DFT (PBEsol) run on LaCu2AsP (space group Cmcm, orthorhombic) finished: D(E) averaged from about 0.4 eV below to about 0.4 eV above EF = 0.358 states/eV per atom
DFT (PBEsol) run on CoRh2Se4 (space group C2/m) finished: net magnetization = 0.10 μB per atom
EV93 run on Sr2ZnPSb (space group Cmc21, orthorhombic), at 4 GPa finished: optical absorption threshold at 10 per micron = 1.891 eV, spectral reflectance at 589 nm = 36.88 %, refractive index at a wavelength of 589 nm = 3.973, extinction coefficient at 589 nm = 0.667, refractive index at a wavelength of 193 nm = 1.277, extinction coefficient at 193 nm = 1.892
r2SCAN+D3(BJ) run on Sn6H14O5 (space group C2, monoclinic), at 3 GPa finished: conduction-band effective mass = 0.56 mₑ
r2SCAN+D3(BJ) run on Y2ScIrAl3Sn2 (space group Amm2, orthorhombic) finished: D(E) averaged from about 0.2 eV below to about 0.2 eV above EF = 0.257 states/eV per atom
MACE-MPA-0 (machine-learned potential) run on Sc3Sb2Te (space group P63/mmc, hexagonal), ε_[1-100] = +1%, uniaxial finished: volume = 25.8 Å³/atom
DFT (PBEsol) run on InGa2TiP4 (space group P-42m, tetragonal) finished: formation enthalpy = -0.29 eV per atom
HSE06 hybrid DFT run on CoIrNi4Zn2C2 (space group I4/mmm, tetragonal) finished: calculated energy gap = 0.00 eV
r2SCAN meta-GGA run on GaNbO4 (space group C2/m, monoclinic), under biaxial strain of +1.5% in the (001) plane finished: unit-cell edge length a = 12.70 Å, unit cell dimension b = 3.853 Å, c-axis length = 6.573 Å, ρ = 4.924 g/cc, mean nearest-neighbour (NN) spacing = 1.894 Å, minimum first-shell coordination distance d_min of Nb = 1.797 Å; vs expt.: GaNbO4 (C2/m): a = 12.66, b = 3.792, c = 6.615 Å (diffraction, on the paper's own axes)
r2SCAN meta-GGA run on Pd6MnNiS8 (space group P2/m, monoclinic), ε_[100] = +0.5%, uniaxial finished: net magnetization = 0.25 μB per atom
r2SCAN meta-GGA run on CrPd2Ag (space group P4/mmm, tetragonal) finished: net magnetization = 0.95 μB per atom
DFT (PBEsol) run on YSc2Pb4 (space group Immm) finished: formation enthalpy = -0.29 eV per atom
DFT (PBEsol) run on MgZnSSe (space group R3m), -1% biaxial strain in the (10-10) plane finished: elastic strain energy = 1.446 meV/atom, direction-averaged in-plane stress σip (positive for tension) = -0.966 GPa
r2SCAN meta-GGA run on ZrV2S4 (space group Cm, monoclinic) finished: volume = 18.5 Å³/atom
r2SCAN meta-GGA run on Mg2BeCd3Se6 (space group P3m1, trigonal) finished: elastic stiffness coefficient c13 = 38.30 GPa, elastic stiffness coefficient c33 = 99.53 GPa, elastic stiffness coefficient c44 = 14.31 GPa, ν (Hill average) = 0.367, polycrystalline longitudinal elastic wave velocity vl = 4.013 km/s, transverse acoustic velocity vT in polycrystalline form = 1.837 km/s
DFT-LDA run on ordered W0.5Mo0.5O3, atomically thin sheet, biaxial strain ε∥ = +1.6% (remark: doubtful) finished: CBM depth below vacuum = 6.81 eV
DFT (PBEsol) run on Na2Mo2O7 (space group P-1, triclinic) finished: frequency of the lowest Γ-point optical mode (negative values denote imaginary frequencies) = 39.08 cm⁻¹, mean high-frequency relative permittivity = 3.433, long-wavelength index of refraction (isotropic average) = 1.853
BEEF-vdW run on Ru2Al2Co (space group R3m, rhombohedral), with the lattice vectors of Ru2Rh2Co finished: net magnetization = 0.17 μB per atom
DFT (PBEsol) run on HfTi2Ga4 (space group Immm, orthorhombic) (remark: without LO-TO splitting) finished: maximum zone-center phonon frequency (no LO-TO splitting) = 289 cm⁻¹
r2SCAN meta-GGA run on mu-Nb6Co7, ε_[0001] = +1%, uniaxial finished: D(E) averaged from about 0.4 eV below to about 0.4 eV above EF = 1.095 states/eV per atom, spin polarisation near the Fermi level = -17.61 %, largest on-site spin moment = 1.728 μB
DFT (PBEsol) run on La3CuSiSe7 (space group P63) finished: calculated energy gap = 1.39 eV
HSE06 hybrid DFT run on NiMoO4 (space group Cmcm), spins up-down-up-down finished: calculated energy gap = 4.37 eV; vs expt.: NiMoO4 (C2/m): band gap = 2.2 eV
DFT (PBEsol) run on CsNaInBi (space group R3m, rhombohedral) finished: hole effective mass mh* harmonically averaged over directions = 0.357 mₑ, Voigt–Reuss–Hill shear modulus = 6.20 GPa, E_VRH = 16.26 GPa, elastic stiffness coefficient c11 = 26.56 GPa, elastic stiffness coefficient c12 = 16.44 GPa
MACE-MPA-0 (machine-learned potential) run on Rh4Ga3Ge (space group R3, rhombohedral) finished: formation enthalpy = -0.65 eV per atom
DFT (PBEsol) run on Al4Se3S2 (space group C2/m) finished: volume = 19.3 Å³/atom
r2SCAN meta-GGA run on C12H16Cl2AuN4O2 (space group P-1, triclinic), under biaxial strain of +1.6% in the (001) plane (remark: doubtful: the average over energy may be far from the value at the Fermi level itself, and can even change the other way) finished: D(E) averaged from about 0.4 eV below to about 0.4 eV above EF = 0.074 states/eV per atom
SevenNet-l3i5 (machine-learned potential) run on Ta2HgBr6 (space group C2/m, monoclinic) (remark: doubtful: it includes the strain energy of another functional's geometry) finished: formation enthalpy = -0.75 eV per atom
HSE06 hybrid DFT run on Mo4CoRh (space group F-43m) finished: frequency of the lowest Γ-point optical mode (negative values denote imaginary frequencies) = 83.34 cm⁻¹
r2SCAN+SOC run on VNiAs (space group Pnma), +3% uniaxial strain along [100], other dimensions held finished: D(E) averaged from about 0.4 eV below to about 0.4 eV above EF = 0.622 states/eV per atom
r2SCAN meta-GGA run on Cr3Si-type Mo3Al, ε_[111] = +2%, uniaxial finished: D(E) averaged from about 0.2 eV below to about 0.2 eV above EF = 0.451 states/eV per atom, elastic strain energy = 5.161 meV/atom, uniaxial stress (tension positive) = 5.559 GPa
HSE06 hybrid DFT run on Cu2GaAlS2Se2 (space group C2, monoclinic) finished: calculated energy gap = 2.20 eV
SCAN run on KBe2BO3H2 (space group R32, rhombohedral) finished: hole effective mass mh* harmonically averaged over directions = 1.980 mₑ